Simulation summary

With r²SCAN+D3(BJ)-ATM, we obtain for Ba2CdWO6 in I4/m (at 6 GPa) a lowest optical-branch frequency at the BZ center (negative for an imaginary mode) of 51.40 cm⁻¹, an orientationally averaged electronic relative permittivity εr,∞ of 4.484, a polarization-averaged long-wavelength refractive index of 2.118 and a double refraction (ne − no) of 0.008.
Experiment gives KH2N (P21/m) a volume of 13.86 Å³/atom (diffraction). With GGA-PBEsol, we obtain for KH2N in Cm a volume per atom of 13.2 Å³ per atom.
Calculations on ordered Ga0.2In0.8As in No. 8 with rev-vdW-DF2 (remark: doubtful: it includes the strain energy of another functional's geometry) yield a ΔEf of -0.19 eV per atom.
With CHGNet 0.3.0 (machine-learned potential), we obtain for hexagonal CdTe (-0.5% strain applied along the [0001] axis) a strain energy of 0.056 meV atom⁻¹ and a uniaxial stress (tension positive) of -0.085 GPa.
With GGA-PBEsol, we obtain for RbIrTe2 in P-3m1 a CBM effective mass of 0.28 m₀.
With r²SCAN, we obtain for YScInN3 in P3m1 (-3% biaxial strain in the (0001) plane, other dimensions held) an average nearest-neighbor distance ⟨dNN⟩ of 2.276 Å, a shortest Sc nearest-neighbour distance of 2.229 Å and a distance from scandium to the furthest atom in its first coordination sphere of 2.276 Å.
Calculations on Sr2Mg2SiGe in P4mm (-2.25% uniaxial strain along [110]) with PET-OMAD-S (machine-learned potential) yield a lowest optical-branch frequency at the BZ center (negative for an imaginary mode) of 94.33 cm⁻¹.
With optB88-vdW, we obtain for Li3LaSb2 in No. 164 (remark: without LO-TO splitting) a highest-frequency Γ mode without LO–TO splitting of 391 cm⁻¹.